DFT results

crystal & symmetry & case & theory & remark & result & experiment \\
\hline
Ti-Mo-Rh compound Ti$_3$Mo$_2$Rh & P4/mmm & - & DFT (PBEsol) & - & lowest Γ-point phonon frequency excluding acoustic modes (imaginary reported as negative) 82.02 cm-1; phonon-induced electrical resistivity parallel to the basal plane at 300 K 17.06 micro-ohm cm; c-axis ρ$_e$-ph at 300 K 35.95 micro-ohm cm; dimensionless electron–phonon coupling λ$_{el}$-ph 0.601; electron mean free path at 300 K 3.978 nm & - \\
Ag2HgSiSe2Te2 & Fmm2 & - & DFT (PBEsol) & - & E$_f$ -0.14 eV per atom & - \\
Ir3S8 & R-3 & - & mBEEF & - & volume 16.5 Å³ per atom & - \\
ordered Ga$_{0.5}$Al$_{0.5}$N & P4/mmm & biaxial ε$_∥$ = +2%, (100) plane & PBEsol+SOC & - & theoretical E$_{gap}$ 0.75 eV & - \\
ordered Ga$_{0.5}$Al$_{0.5}$P & I$\bar{4}$2d & - & WC & doubtful: it includes the strain energy of another functional's geometry & total energy with respect to the P$\bar{4}$m2 structure -0.84 meV atom⁻¹ & - \\
Ca4PdPtAu2P4 & Imm2 & - & r2SCAN meta-GGA & - & mean nearest-neighbour (NN) distance of platinum for a coordination number of 3 2.373 Å & - \\
ordered CuNiAs$_{0.5}$P$_{0.5}$ & P4mm & - & AM05 & doubtful: it includes the strain energy of another functional's geometry & E$_f$ -0.24 eV per atom & - \\
Sc-Co-In compound Sc$_3$CoIn$_2$ & P4/mmm & biaxial ε$_∥$ = -2.4%, (110) plane & DFT (PBEsol) & doubtful & mean density of states in a window of roughly ±0.2 eV centred on E$_F$ 0.514 states/eV per atom; strain energy E$_s$ 12.42 meV atom⁻¹ & - \\
Ti2TaRh & P4/mmm & - & PBEsol+DMFT & - & maximum dynamically screened moment of a d shell in the paramagnetic state 0.117 μB; instantaneous d-shell moment (maximum over sites) 1.603 μB; QP mass enhancement 1.120 & - \\
CaGeN & P4/nmm & +1% axial strain in the [001] direction & SCAN & - & mean density of states in a window of roughly ±0.2 eV centred on E$_F$ 0.164 states/eV per atom & - \\
Nb$_3$Ti$_2$CN$_4$ & P$\bar{6}$m2 & - & PET-OMat-S (machine-learned potential) & - & volume 10.8 Å³ per atom & - \\
ruthenium germanide (Ru$_2$Ge) & P$\bar{6}$2m & - & DFT-LDA & - & mean density of states in a window of roughly ±0.2 eV centred on E$_F$ 0.911 states/eV per atom & - \\
LaFeF6 & Fm-3m & +0.8% biaxial strain in the (110) plane & PET-OMat-S (machine-learned potential) & - & volume 19.9 Å³ per atom & - \\
InGa$_2$AsSb$_2$ & Imm2 & +1.5% axial strain in the [001] direction & PET-MAD-S 1.6 (machine-learned potential) & - & volume 28.9 Å³ per atom & - \\
2H-tungsten diselenide & P6$_3$/mmc & [11$\bar{2}$0]–[0001] shear strain: +1.8% & GFN1-xTB (tight binding) & - & theoretical E$_{gap}$ 1.35 eV & unstrained WSe2 (2H, P63/mmc): band gap 1.3 eV (time-resolved ARPES) \\
Al$_3$NPAs & P3m1 & - & r2SCAN meta-GGA & without LO-TO splitting & highest phonon wavenumber at q = 0 (without LO–TO splitting) 691 cm-1 & - \\
ScNi4Cu & F-43m & at 6 GPa & MACE-MPA-0 (machine-learned potential) & - & volume 12.3 Å³ per atom & - \\
Al$_3$As$_2$Bi & P3m1 & keeping the Al$_3$As$_2$Sb lattice & DFT-LDA & doubtful: the gap is so narrow that the bands may be crossed or inverted & theoretical direct gap E$_g$,dir 0.145 eV & - \\
beryllium cadmium zinc telluride (BeCd$_2$Zn$_3$Te$_6$) & P3m1 & - & PET-OMat-S (machine-learned potential) & - & E$_f$ -0.41 eV per atom & - \\
Ca3PbS4 & P4/mmm & - & r2SCAN meta-GGA & - & unit cell dimension a 4.087 Å; c 11.56 Å; D$_{calc}$ 3.920 g/cm³; average nearest-neighbor distance 2.851 Å; minimum first-shell distance around Pb 2.890 Å; longest Pb bond length in the first coordination shell 2.961 Å & - \\
Hf-Sc-In compound Hf$_3$Sc$_5$In & Imm2 & - & r2SCAN meta-GGA & - & mean density of states in a window of roughly ±0.4 eV centred on E$_F$ 1.326 states/eV per atom; Γ-point frequency of the computational cell's topmost phonon branch 209.3 cm-1; enthalpy of mixing ΔH$_{mix}$ from the I4/mmm end members Sc$_8$In and Hf$_8$In 54.45 meV atom⁻¹ & - \\
RbNaZnO2 & I4mm & - & BLYP & - & E$_f$ -1.38 eV per atom & - \\
Ag-Cu-In compound Ag$_2$CuIn & P4/mmm & - & DFT-LDA & - & E$_f$ 0.00 eV per atom & - \\
ZnCaLi$_2$Rb$_2$Se$_4$ & C222 & - & r2SCAN meta-GGA & without LO-TO splitting & highest phonon wavenumber at q = 0 (without LO–TO splitting) 400 cm-1 & - \\
HgAt$_2$ & P4$_2$/nmc & - & PET-MAD-S 1.6+D3(BJ) (machine-learned potential) & - & G$_{VRH}$ 3.49 GPa; Hill Young's modulus E$_H$ 9.79 GPa; single-crystal elastic constant C11 23.18 GPa; single-crystal elastic constant C12 11.40 GPa; single-crystal elastic constant C13 15.32 GPa; single-crystal elastic constant C33 19.93 GPa & - \\
SnPb$_2$Se$_2$Te & P$\bar{3}$m1 & biaxial ε$_∥$ = +4.5%, (10$\bar{1}$0) plane & rev-vdW-DF2 & - & lowest Γ-point phonon frequency excluding acoustic modes (imaginary reported as negative) -59.90 cm-1 & - \\
calcium zinc vanadium oxide (CaZn$_3$V$_2$O$_8$) & R$\bar{3}$m & - & DFT (PBEsol) & - & G$_{VRH}$ 51.83 GPa; Hill Young's modulus E$_H$ 140.1 GPa; Γ-point frequency of the computational cell's topmost phonon branch 696.6 cm-1; largest atomic spin magnetic moment 0.778 μB; enthalpy of mixing ΔH$_{mix}$ from the Fd$\bar{3}$m end members Ca$_2$VO$_4$ and Zn$_2$VO$_4$ 13.47 meV atom⁻¹; Poisson's ratio (Hill) 0.351 & - \\
Be2Zn2Te3S & Pm & - & SG4 & - & volume 22.4 Å³ per atom & - \\
rubidium magnesium silver telluride (RbMgAgTe$_2$) & I$\bar{4}$m2 & - & r2SCAN meta-GGA & - & CBM effective mass 0.19 m0 & - \\
Zr4N2AsSb & P-6m2 & - & HSE06 hybrid DFT & - & theoretical E$_{gap}$ 0.00 eV & - \\
Co-Nb compound CoNb & P4/mmm & - & PBEsol+DMFT & - & theoretical E$_{gap}$ 0.00 eV & - \\
Tl$_2$ZnSiP$_4$ & I$\bar{4}$2m & - & r2SCAN meta-GGA & - & theoretical direct gap E$_g$,dir 0.814 eV & - \\